Calculated properties

SiGe₃C₄ (P4̄3m), ε_biax = +3% in the (111) plane
functional: DFT (LDA)
volume per atom: 11.9 Å3/atom

BaZr₃O₆ (R32), under 15 GPa pressure
functional: DFT-PBEsol
volume per atom: 12.5 Å3/atom

CuScF₄ (Cmmm), under 1 GPa pressure
functional: PET-OMat-S (machine-learned potential)
volume per atom: 14.1 Å3/atom

calcium nitride fluoride (Ca₂NF) (P3̄m1)
functional: DFT-PBEsol
volume per atom: 15.4 Å3/atom

Fe3Ge (Pm-3m)
functional: DFT-PBEsol
volume per atom: 11.6 Å3/atom
measured: Fe3Ge (P63/mmc): volume 12.21 Å³/atom (diffraction)

YSc₂AlN₄ (Cccm)
functional: DFT-r2SCAN
volume per atom: 11.7 Å3/atom

SiGe₇ (Amm2)
functional: PET-OMat-S (machine-learned potential)
volume per atom: 23.4 Å3/atom

tungsten disulfide (WS₂) (P6₃/mmc), ε_biax = +3.6% in the (0001) plane
functional: GFN1-xTB (tight binding)
volume per atom: 18.1 Å3/atom
measured: unstrained WS2 (P63/mmc): volume 17.68 Å³/atom (diffraction)

ZrHfCN (Cm), +1% biaxial strain in the (010) plane
functional: CHGNet 0.3.0 (machine-learned potential)
volume per atom: 12.5 Å3/atom

Ge3C (P3m1), at 12 GPa
functional: DFT (LDA)
volume per atom: 15.0 Å3/atom

VRuO₄ (Cmmm), ε_biax = +1% in the (001) plane
functional: DFT-PBE
volume per atom: 10.3 Å3/atom

WMoO6 (P4mm), -1.5% biaxial strain in the (001) plane
functional: PET-MAD-S 1.6 (machine-learned potential)
volume per atom: 13.9 Å3/atom